crystal & symmetry & case & method & remark & result & measured \\
\hline
tetragonal F₄KMnNa & I4mm, tetragonal & - & PBEsol & - & largest single-site spin moment (m_max) 4.438 μ_B & - \\
monoclinic MnPS₃ (manganese phosphorus trisulfide) & C2/m, monoclinic & -1.5% [100] uniaxial strain & LDA & - & largest single-site spin moment (m_max) 3.981 μ_B & unstrained MnPS3 (C2/m): ordered moment 4.43 μB (for Mn, by neutron diffraction) \\
cubic FeO₆Pb₂Ta & Fm-3m, cubic & -3% [001] uniaxial strain, lateral dimensions fixed & PBE & not the ground state & largest single-site spin moment (m_max) 3.984 μ_B; elastic strain energy 10.32 meV atom⁻¹; uniaxial normal stress (compression negative) -8.268 GPa & unstrained FeO6Pb2Ta (alloy, R3m): ordered moment 3.08 μB (for Fe, 10 K, neutron powder diffraction) \\
trigonal MoSe₃TaTe & P3m1, trigonal & - & PBE & doubtful & largest single-site spin moment (m_max) 0.000 μ_B & - \\
monoclinic MnS₂Zn & Cm, monoclinic & +0.75% biaxial strain parallel to (010) & PW91 & - & largest single-site spin moment (m_max) 4.322 μ_B & - \\
CdCl2-type nickel dichloride & - & +2% biaxial strain parallel to (0001) & LDA & - & largest single-site spin moment (m_max) 1.396 μ_B; elastic strain energy 5.802 meV atom⁻¹; average in-plane stress (σxx + σyy)/2 (tensile > 0) 2.665 GPa & unstrained NiCl2 (CdCl2 type, R-3m): ordered moment 2.11 μB (for Ni) \\
EuAgO2 & R-3m & - & r2SCAN & - & largest single-site spin moment (m_max) 5.925 μ_B & - \\
2H-barium manganite & P6₃/mmc, hexagonal & +2% biaxial strain parallel to (10-10) & PBEsol & not the ground state & largest single-site spin moment (m_max) 2.718 μ_B; elastic strain energy 6.773 meV atom⁻¹; average in-plane stress (σxx + σyy)/2 (tensile > 0) 4.166 GPa & unstrained BaMnO3 (P63/mmc): ordered moment 1.31 μB (for Mn, 1.7 K, neutron powder diffraction) \\
MnS & R-3m & +1.6% biaxial strain in the (0001) plane & PBE & - & largest single-site spin moment (m_max) 4.104 μ_B & unstrained MnS (Fm-3m): ordered moment 4.54 μB (for Mn, at 4.2 K, by neutron diffraction) \\
rhombohedral Mn₂OS & R-3m, rhombohedral & ferromagnetic (10-11) planes stacked antiferromagnetically & LDA (VWN) & - & largest single-site spin moment (m_max) 3.847 μ_B & - \\
V3MoO6 & R3 & - & LDA & - & largest single-site spin moment (m_max) 1.183 μ_B & - \\
Cu2Cr3GaO8 & R-3m & - & r2SCAN & - & largest single-site spin moment (m_max) 2.800 μ_B & - \\
monoclinic AgCoF₄Li & P2, monoclinic & - & PBE+U & - & largest single-site spin moment (m_max) 2.790 μ_B & - \\
orthorhombic AsCrKO₄ & Pna2₁, orthorhombic & - & r2SCAN & - & largest single-site spin moment (m_max) 3.680 μ_B & - \\
SrCo3Ru4O12 & Im-3 & - & r2SCAN & - & largest single-site spin moment (m_max) 1.530 μ_B & - \\
α-molybdenum trichloride & - & -3.6% biaxial strain parallel to (001), zero out-of-plane strain & HSE06@PBE & - & largest single-site spin moment (m_max) 1.414 μ_B & - \\
tetragonal CdGeMn₂O₅ & P4/nmm, tetragonal & - & r2SCAN & - & largest single-site spin moment (m_max) 4.550 μ_B & - \\
monoclinic GeMnS₂ & C2/m, monoclinic & -1.5% biaxial strain parallel to (001) & LDA+U & - & largest single-site spin moment (m_max) 4.364 μ_B & - \\
Mn2OSe & R-3m & - & PBEsol & - & largest single-site spin moment (m_max) 3.972 μ_B & - \\
cubic Co₆LaNaO₈ & Pm-3, cubic & - & r2SCAN & - & largest single-site spin moment (m_max) 2.550 μ_B & - \\
rhombohedral FeLa₂O₆Sc & R-3, rhombohedral & - & LDA+U & not the ground state & largest single-site spin moment (m_max) 4.318 μ_B & - \\
monoclinic Hf₂N₃V & P2/m, monoclinic & - & HSE06 & - & largest single-site spin moment (m_max) 2.226 μ_B & - \\
orthorhombic NaNiO₄V & Cmcm, orthorhombic & - & rev-vdW-DF2 & - & largest single-site spin moment (m_max) 1.511 μ_B & - \\
CrFeBr6 & - & sheet & PBEsol & - & largest single-site spin moment (m_max) 3.645 μ_B & - \\